First-principles data

Compound	Symmetry	System	Method	Remark	Calculated bandgap energy [eV]	lab value
tetragonal ordered GaAs₀.₅Sb₀.₅	P4̄m2, #115	-	DFT (LDA)	-	0.00	GaAs0.5Sb0.5 (alloy, F-43m): band gap = 0.81 eV
hexagonal intermetallic VIrMn	P6₃/mmc, #194	-	hybrid DFT (HSE06)	-	0.00	-
MgCd3Zn2Se6	P3m1	-	PBEsol+D3	-	0.72	-
monoclinic ordered Cs₀.₅Rb₀.₅BiS₂	C2, #5	sheared by +3.6% between the [100] and [010] axes	hybrid DFT (HSE06)	-	2.63	-
trigonal Al₂As₂InSb	P3m1, #156	-	PBEsol0	-	1.58	-
tetragonal intermetallic CaMgIn	P4/nmm, #129	external pressure of 3 GPa	hybrid DFT (HSE06)	-	0.00	-
tetragonal ordered CuIn₀.₅Al₀.₅S₂	I4̄2m, #121	[001] axis strained uniaxially by -3%	DFT (r2SCAN)	-	0.86	-
trigonal potassium indium molybdenum oxide (KInMo₂O₈)	P3̄m1, #164	-	r2SCAN0	-	6.77	-
Mg2CrSO8	Amm2	-	DFT (PBEsol)	-	2.54	-
Cu2InBTe4	I-4	-	hybrid DFT (HSE06)	-	1.66	-
monoclinic beryllium cadmium selenide (BeCdSe₂)	C2, #5	-	hybrid DFT (HSE06)	-	2.50	-
NaBiHf2O6	R3	+2% uniaxial strain along [11-20]	r2SCANh	-	4.39	-
trigonal ordered Mg₀.₂₅Zn₀.₇₅S₀.₇₅Te₀.₂₅	P3m1, #156	-	DFT (LDA)	doubtful: the gap is so narrow that the bands may be crossed or inverted	0.03	-
trigonal HfS₂Se₄W₂	P3m1, #156	-	DFT (r2SCAN)	-	0.00	-
Ti2SiGe3	P3m1	on the lattice of Sn2SiGe3	hybrid DFT (HSE06)	-	0.89	-
orthorhombic vanadium tantalum niobium carbide (VTa₂NbC₄)	Cmmm, #65	-	hybrid DFT (HSE06)	-	0.00	-
In6Al2O	Fm-3m	-	DFT (PBEsol)	-	0.00	-
cubic calcium magnesium oxide (Ca₃MgO)	Pm3̄m, #221	keeping the Ba₃MgO lattice	HISS	-	0.00	-
BiGaTeO6	P312	-	optB86b-vdW	-	2.13	band gap = 3.49 eV (298 K, UV-vis diffuse reflectance)
rhombohedral GeMgN₂	R3̄m, #166	biaxially strained by -1% in the (101̄0) plane	DFT (PBEsol)	-	2.42	GeMgN2 (Pna21): band gap = 4.28 eV (film, optical transmittance)
orthorhombic calcium mercury fluoride (Ca₂HgF₆)	Immm, #71	biaxially strained by +1.2% in the (001) plane	hybrid DFT (HSE06)	-	5.11	-
hexagonal titanium copper germanide (Ti₃Cu₄Ge₂)	P6̄2m, #189	-	DFT (PBEsol)	-	0.00	-
ZnLi3	I4/mmm	-	hybrid DFT (HSE06)	-	0.00	-
tetragonal intermetallic CaY₂Pt₂Au	I4mm, #107	-	DFT (r2SCAN)	-	0.00	-
monoclinic ordered BeZnTe₀.₅Se₁.₅	Pm, #6	biaxially strained by -1% in the (100) plane	hybrid DFT (HSE06)	-	2.33	-
As3BN4	P-43m	on the lattice of In3BN4	hybrid DFT (HSE06)	-	0.00	-
trigonal barium rhodium oxide (BaRh₂O₆)	P3̄1m, #162	keeping the CaRh₂O₆ lattice	PBEsol+DMFT	-	0.00	-
orthorhombic intermetallic TaRh	Pnma, #62	-	DFT (r2SCAN)	-	0.00	TaRh (phase not stated): band gap = 0 eV (a metal, no gap)
orthorhombic C₂NVW₂	Amm2, #38	-	hybrid DFT (HSE06)	-	0.00	-
tetragonal intermetallic TaRu₅	P4/mmm, #123	keeping the TaCu₅ lattice	HSEsol+SOC	-	0.00	-
β-ClIn	-	-	DD-RSH-CAM	-	2.39	-
orthorhombic rubidium niobium selenide (RbNbSe₃)	Cmc2₁, #36	-	hybrid DFT (HSE06)	-	0.51	-